r2SCAN meta-GGA gives tetragonal tin(II) fluoride a volume of 18 Å³/atom. In experiments on SnF2 (P212121), the volume is 18.11 Å³/atom (diffraction). r2SCAN+rVV10 predicts that IrSi3P3 [P1] has a volume of 17 Å³/atom. r2SCAN+rVV10 gives NaBe2As2 [I4/mmm] a volume of 17 Å³/atom. r2SCAN meta-GGA gives LiCaGe2 [Pnma] a volume of 21 Å³/atom. In the lab, it shows a volume of 21.35 Å³/atom (diffraction). r2SCAN meta-GGA predicts that Li2Pd2Sn [R3m] has a volume of 15 Å³/atom. r2SCAN meta-GGA gives Rb2BaF4 [I-42d] a volume of 19 Å³/atom. r2SCAN meta-GGA gives MoFe2B4 [Immm] a volume of 8 Å³/atom. When it is measured, the volume is 8.47 Å³/atom (diffraction). r2SCAN+rVV10 gives Th2Sb3Se [P4mm] a volume of 28 Å³/atom. HSE06 hybrid DFT predicts that BaCuSbSe3 [P2_1/m] has a volume of 28 Å³/atom. r2SCAN+rVV10 predicts that NaLi3N [P3m1] has a volume of 16 Å³/atom. r2SCAN+rVV10 predicts that Cs2LiInBi2 [Ibam] has a volume of 38 Å³/atom. r2SCAN+rVV10 gives RbC2O2 [P4/mmm] a volume of 17 Å³/atom. r2SCAN meta-GGA predicts that Na5SnTe [P4/mmm] has a volume of 30 Å³/atom. r2SCAN meta-GGA gives Na2Hg3SnBi4 [Cm] a volume of 32 Å³/atom. r2SCAN+rVV10 predicts that Rb2TaNbN4 [I-4] has a volume of 19 Å³/atom. r2SCAN meta-GGA predicts that Zr3C2 [C2/m] has a volume of 16 Å³/atom. r2SCAN meta-GGA predicts that Mn2Cu4InAl [R-3m] has a volume of 14 Å³/atom. r2SCAN meta-GGA gives CaZnTi2O6 [P42mc] a volume of 11 Å³/atom. r2SCAN+rVV10 gives CsPtI5 [C2/m] a volume of 39 Å³/atom. r2SCAN meta-GGA gives NiAs-type NiBi [P63/mmc] a volume of 19 Å³/atom. HSE06+D3 predicts that ZnAlSbBr2 [C222_1] has a volume of 29 Å³/atom. r2SCAN+rVV10 predicts that Li2BaCdAs2 [P2_1/c] has a volume of 23 Å³/atom. r2SCAN meta-GGA gives Ba2Mg17 [R-3m] a volume of 27 Å³/atom. r2SCAN meta-GGA predicts that CuPtAsS2 [Cmc2_1] has a volume of 18 Å³/atom. In the lab, it shows a volume of 17.45 Å³/atom (diffraction). r2SCAN meta-GGA gives LiCd2Ge [Fm-3m] a volume of 20 Å³/atom. r2SCAN meta-GGA predicts that MgB2N2 [P6_3/mmc] has a volume of 7 Å³/atom. DFT (PBEsol) predicts that Na3Pb2Cl7 [Cm] has a volume of 25 Å³/atom. r2SCAN+rVV10 predicts that RaPtHgIn2 [I4mm] has a volume of 27 Å³/atom. DFT (PBEsol) predicts that Ti4In2CN [P-3m1] has a volume of 14 Å³/atom. r2SCAN+rVV10 gives ZrN2 [I4/mcm] a volume of 10 Å³/atom. r2SCAN+rVV10 gives Co2Ge3Te3 [R-3] a volume of 21 Å³/atom. r2SCAN meta-GGA gives CsIF [I4/mmm] a volume of 35 Å³/atom.